First-principles data

At the AM05 level, titanium niobium carbide (TiNbC) [P3m1, No. 156] shows a cell volume per atom of 13.3 Å3/atom. At the PET-OMAD-S (machine-learned potential) level, Heusler TiCu2In [Fm-3m] shows a polycrystalline longitudinal sound velocity of 4.721 km s⁻¹, a polycrystalline shear wave velocity of 2.305 km s⁻¹ and a Debye characteristic temperature from elastic data of 315.2 K. According to MACE-MPA-0 (machine-learned potential), B11 TiAu [P4/nmm] has a cell volume per atom of 16.8 Å3/atom. In the lab, TiAu (Pm-3m) shows a volume of 17.23 Å³/atom (diffraction). At the GFN1-xTB (tight binding) level, ordered Zr0.25Ti0.75N [P4/mmm, No. 123] shows a cell volume per atom of 9.5 Å3/atom. According to DFT-r2SCAN, rock-salt HfB has an electron-phonon resistivity at 300 K of 9.2 micro-ohm cm. At the DFT-r2SCAN level, AlB2-type YB2 [P6/mmm, No. 191] (external pressure of 6 GPa) shows a cell volume per atom of 11.7 Å3/atom. As measured, YB2 (P6/mmm) at ambient pressure has a volume of 12.12 Å³/atom (diffraction). At the PET-OMAD-S (machine-learned potential) level, antifluorite Na2Se shows a lattice thermal conductivity at room temperature, averaged over x, y and z of 3.370 W m⁻¹ K⁻¹ and a direction-averaged lattice contribution to the thermal conductivity at room temperature with every element isotopically pure of 3.399 W m⁻¹ K⁻¹. At the optB88-vdW level, ordered Mg0.5Zn0.5O [P-6m2, No. 187] (-2% biaxial strain parallel to (0001)) shows a harmonic average of the effective mass of holes over crystal directions of 1.024 m₀, a strain-induced change in total energy of 8.572 meV per atom and a mean in-plane stress σ_∥ (positive = tensile) of -5.936 GPa. At the PET-MAD-S 1.6 (machine-learned potential) level, zinc-blende ZnSe [F-43m, No. 216] (+2.4% biaxial strain parallel to (001)) (remark: without LO-TO splitting) shows an ω_max(Γ) of 202 cm^-1. As measured, unstrained ZnSe (zinc blende, F-43m) has a highest zone-centre phonon of 205 cm⁻¹ (powder, 300 K, Raman scattering). At the DFT-PBEsol level, the Ti-Al-Ru compound TiAl2Ru3 [P4/mmm, No. 123] shows a cell volume per atom of 13.5 Å3/atom. According to SCAN, GaBP2 [P3m1] (+1.2% biaxial strain in the (0001) plane) has an effective mass of electrons of 0.32 m₀. At the DFT-r2SCAN level, cubic BAs [F-43m] (at 12 GPa) shows a harmonic average of the effective mass of holes over crystal directions of 0.220 m₀. According to B3PW91, barium silver antimonide (BaAgSb) [P63/mmc, No. 194] has a calculated band gap of 0.71 eV. According to DFT-PBEsol, Heusler ScNi2Sn has a bulk modulus of 144 GPa. At the vdW-DF-cx level, ordered Zr0.5Ti0.5N [R-3m, No. 166] shows an average DOS within approximately ±0.2 eV of the Fermi level of 0.396 states/eV per atom and an average v_F of 6.768 10⁵ m/s. According to DFT-PBEsol, the Cr-Mo compound Cr3Mo [Fm-3m, No. 225] has a polycrystalline longitudinal sound velocity of 7.186 km s⁻¹, a polycrystalline shear wave velocity of 3.799 km s⁻¹ and a Debye characteristic temperature from elastic data of 548.6 K. According to DFT-PBEsol, cubic BaF2 (external pressure of 8 GPa) has an a of 5.929 Å, a density of 5.588 g/cm^3, an average nearest-neighbor distance of 2.567 Å, a minimum distance from Ba to its nearest neighbors of 2.567 Å, a maximum first-shell bond length around barium of 2.567 Å and a relative volume change of -9.568 %. Experimentally, BaF2 (Fm-3m) at ambient pressure has a density of 4.89 g/cm³ (printed as specific gravity). Experimentally, BaF2 (fluorite type, Fm-3m) at ambient pressure has a = 6.2 Å. At the DFT-PBE level, the Re-Pt compound RePt [Pmma, No. 51] (remark: without LO-TO splitting) shows an ω_max(Γ) of 177 cm^-1. At the DFT (LDA) level, In3GaSb4 [P-43m] shows a lowest optical-branch frequency at the BZ center (negative for an imaginary mode) of 38.80 cm^-1. According to DFT (LDA), Ba2PI [R-3m] (remark: without LO-TO splitting) has an ω_max(Γ) of 211 cm^-1. At the DFT-r2SCAN level, gray tin (Sn) (+3% biaxial strain parallel to (001)) (remark: without LO-TO splitting) shows an ω_max(Γ) of 180 cm^-1. When Sn (diamond cubic (alpha-Sn), Fd-3m) is measured, the highest zone-centre phonon is 198 cm⁻¹ (film, 300 K, Raman spectroscopy). According to DFT-PBEsol, MgGeO3 [R-3c, No. 167] has a lowest optical-branch frequency at the BZ center (negative for an imaginary mode) of -110.1 cm^-1, a ⟨ε_∞⟩ of 3.889, an isotropically averaged refractive index n(λ → ∞) of 1.972 and an extraordinary minus ordinary refractive index of -0.064. When MgGeO3 (phase not stated) is measured, the refractive index is 1.755 (at 589 nm, middle principal value). According to DFT-PBE, ordered Zr0.5Ti0.5Ge [R-3m, No. 166] has a cell volume per atom of 19.1 Å3/atom. According to DFT (LDA), lithium gallium germanide (LiGaGe) [P63mc, No. 186] has an average DOS within approximately ±0.2 eV of the Fermi level of 0.080 states/eV per atom.